Calculated properties

According to HSE06, Hf₂AlO in P6₃/mmc, no. 194 has a c33 of 249.2 GPa, a c44 of 114.5 GPa, a Poisson's ratio ν_H in the Hill approximation of 0.238, a polycrystalline P-wave velocity of 5.243 km s⁻¹, a polycrystalline transverse sound velocity of 3.073 km s⁻¹ and a Debye temperature (elastic) of 407.6 K.

At the MACE-MPA-0 (machine-learned potential) level, SnCd₅Se₃TeS₂ in Cm, no. 8 (sheared by +4.5% between the [010] and [100] axes) shows a strain-induced change in total energy of 2.733 meV atom⁻¹ and a shear stress τ of 0.355 GPa.

At the PBEsol level, P3-type NaVS₂ ([112̄0] axis strained uniaxially by +1%) (remark: not the ground state) shows an average volume per atom of 17.6 Å³ per atom. When unstrained NaVS2 (R3m) is measured, the volume is 16.98 Å³/atom (diffraction).

At the PBEsol level, X2-Sc₂SiO₅ shows an average volume per atom of 11.6 Å³ per atom.